First-principles data

1. SrInGaSnO6 (#146): GW (G₀W₀@r2SCAN) theoretical energy gap 3.5 eV
2. NiCo2In3 (#123): HSE12s density of states within about 0.2 eV of the Fermi energy 0.210 states/eV per atom, spin polarization around the Fermi energy -7.71 %, max. atomic spin moment m_s 2.006 μB
3. BaCa2Ag (P4/mmm): DFT-PBEsol minimum optical phonon frequency ω_min at the Γ point (imaginary modes negative) 41.94 1/cm
4. La2GeMoO8 (#82): SevenNet-0 (machine-learned potential) volume 14 Å³/atom
5. B2Ga4As3Sb3 (#156): PET-OMat-S+D3(BJ) (machine-learned potential) incompressibility 64 GPa
6. Ti6InGe (#187): DFT-r2SCAN intrinsic resistivity at 300 K 107 μΩ cm
7. IrNiCuAl (F-43m): DFT-PBEsol C44 128.9 GPa, Drude plasma energy ħω_p averaged over directions 4.991 eV, product of resistivity and electron mean free path, averaged over directions 11.62 10⁻¹⁶ Ω m², Voigt-Reuss-Hill Poisson ratio ν_VRH 0.358
8. ordered Cd0.75Zn0.25Se (#38), +3.6% [010]/[100] shear strain: DFT-r2SCAN (remark: without LO-TO splitting) highest phonon wavenumber at q = 0 (without LO–TO splitting) 194 1/cm
9. CrSnO2 (#194): DFT-r2SCAN magnetic moment 0.7 μB/atom
10. Pd3Al2GaO6 (#12): DFT-r2SCAN mass density 6.996 g/cm3, ⟨d_NN⟩ 1.936 Å, lattice constant a 4.959 Å, lattice constant b 8.590 Å, cell length c 6.230 Å, ∠(a, c) of the conventional cell 105.4 deg
11. Hg2GeTe4 (#82), +3.38% [001]/[100] shear strain: DFT-PBEsol minimum optical phonon frequency ω_min at the Γ point (imaginary modes negative) 33.66 1/cm
12. W2CuRh (#25): PET-OMat-S (machine-learned potential) G_VRH 60.07 GPa, Hill Young's modulus E_H 166.6 GPa, Voigt-Reuss-Hill Poisson ratio ν_VRH 0.387, longitudinal sound velocity v_l (polycrystalline) 4.617 km/s, transverse acoustic velocity v_T in polycrystalline form 1.986 km/s, Debye temperature Θ_D from the average sound velocity 273.6 K
13. Ag2PtCuAl2 (C2): DFT-HSE06 ΔH_f -0.4 eV per atom
14. PdHgF6 (#148), in the unit cell of NiHgF6: DFT-r2SCAN ⟨d_NN⟩ 1.952 Å, average nearest-neighbor distance at the 6-coordinate Pd site 1.906 Å
15. FeGa2 (#225): DFT-HSE06 (remark: not the ground state; doubtful) transverse acoustic velocity v_T in polycrystalline form 2.412 km/s, Debye temperature Θ_D from the average sound velocity 328.8 K
16. ordered Ga0.75Al0.25P0.25As0.75 (#25): DFT-PBEsol volume 22 Å³/atom
17. beta-Ga2O3 (C2/m): DFT-r2SCAN G_VRH 76.27 GPa, Hill Young's modulus E_H 201.0 GPa, Voigt-Reuss-Hill Poisson ratio ν_VRH 0.318, longitudinal sound velocity v_l (polycrystalline) 6.973 km/s, transverse acoustic velocity v_T in polycrystalline form 3.603 km/s, Debye temperature Θ_D from the average sound velocity 546.8 K [measured: shear modulus 88 GPa (β, single crystal), Young's modulus 228 GPa (β, Voigt average from measured single-crystal stiffnesses), Poisson's ratio 0.31 (single crystal, resonant ultrasound spectroscopy), Debye temperature 738 K]
18. tungstenite (WS2) (#194), under biaxial strain of +0.75% in the (0001) plane: DFT (LDA) volume 17 Å³/atom [measured: unstrained WS2 (P63/mmc): volume 17.68 Å³/atom (diffraction)]
19. AgCuS (Cmcm): DD-r2SCANH+SOC theoretical minimum direct band gap 0.946 eV [measured: AgCuS (room-temperature orthorhombic (beta), Cmc21): band gap 0.9 eV (optical diffuse reflectance)]
20. InSiTe2S (#5), under an applied pressure of 0.5 GPa: PET-OMat-S+D3(BJ) (machine-learned potential) volume 27 Å³/atom
21. HfTa2Pt2S10 (#12), under biaxial strain of +0.75% in the (100) plane: rVV10 (remark: without LO-TO splitting) highest phonon wavenumber at q = 0 (without LO–TO splitting) 355 1/cm
22. CaCu5-type SrPt5: vdW-DF-cx density of states within about 0.2 eV of the Fermi energy 0.608 states/eV per atom
23. HgSc4As4Se (#160): revPBE0+SOC theoretical minimum direct band gap 2.814 eV
24. HfPdCuSn (F-43m): HSE12s volume 17 Å³/atom